First-principles data

[vdW-DF2] gahnite (Al2ZnO4): lattice constant a = 8.274 Å [experiment: a = 8.085 Å (gahnite, spinel, 299 K, X-ray diffraction)]
[vdW-DF-cx] inverse spinel Fe2MgO4 (Imma): lattice constant a = 5.849 Å, lattice constant b = 5.954 Å, lattice constant c = 8.267 Å
[DFT-r2SCAN] barite-type CrBaO4: calculated band gap = 3.23 eV [experiment: band gap 2.63 eV]
[BLYP] Sn2P2S6 (Pc) (remark: it relaxed far from the starting structure): lattice constant a = 6.912 Å, lattice constant b = 12.490 Å, lattice constant c = 14.394 Å, cell angle β = 123.72 degrees [experiment: a = 6.523 Å (293 K, X-ray powder diffraction, on the paper's own axes)]
[MS2] Sn2K2S5 (C2/c): calculated least direct gap = 2.04 eV
[DFT-HSE06] delafossite CoPdO2 (R-3m): lattice constant a = 2.829 Å, lattice constant c = 17.608 Å [experiment: a = 2.831, c = 17.746 Å (delafossite 3R, hexagonal setting, powder X-ray diffraction)]
[r2SCAN-L] C40 TaSi2 (P6422): net magnetic moment = 0.00 μB per atom
[DFT-r2SCAN] lawsonite (CaAl2Si2O7(OH)2·H2O) (Cmcm): cohesive energy = 5.52 eV per atom